Computed values

Ru2GaAl (P4/mmm), on the lattice of Co2GaAl / vdW-DF-cx / calculated band gap: 0.00 eV
TaHfS2Se2 (#10) / HSE06+D3(BJ) / calculated band gap: 0.00 eV
Zr2Hf4Mg3N3 (#2) / HISS / calculated band gap: 0.00 eV
ordered SrBr0.75Cl1.25 (#6) / r2SCAN+D3(BJ) / calculated band gap: 5.63 eV
Al2B3As3Sb2 (#44), pressurized to 16 GPa / r2SCAN+D4 / calculated band gap: 0.00 eV
GaYLaSi (#38) / HSE / calculated band gap: 0.00 eV
TaNi2Al (Fm-3m), on the lattice of HfNi2Al / HSE / calculated band gap: 0.00 eV; vs measured: unstrained TaNi2Al (Heusler, Fm-3m): band gap 0 eV (a metal, no gap)
Au4Pt (#87), under biaxial strain of -1.5% in the (100) plane / HSE / calculated band gap: 0.00 eV
Ni6SiSb (#123) / HSE / calculated band gap: 0.00 eV
BeZnSn2N4 (I-4) / GGA-PBEsol / calculated band gap: 0.58 eV
SnHfO3 (R3m), -4.5% biaxial strain in the (0001) plane, other dimensions held / HSE / calculated band gap: 3.56 eV
BiIrTe (#29) / r2SCAN0 / calculated band gap: 1.54 eV
ZnHg2BeTe4 (#25) / r²SCAN / calculated band gap: 0.79 eV
CsRbPb2Cl6 (Pmn21) / HSE / calculated band gap: 4.19 eV
ordered ScIn0.5Ga0.5O3 (#164), pressurized to 6 GPa / r²SCAN / calculated band gap: 2.98 eV
TaSb2 (I4/mmm) / MS1 / calculated band gap: 0.00 eV; vs measured: TaSb2 (C2/m): band gap 0 eV (a metal, no gap)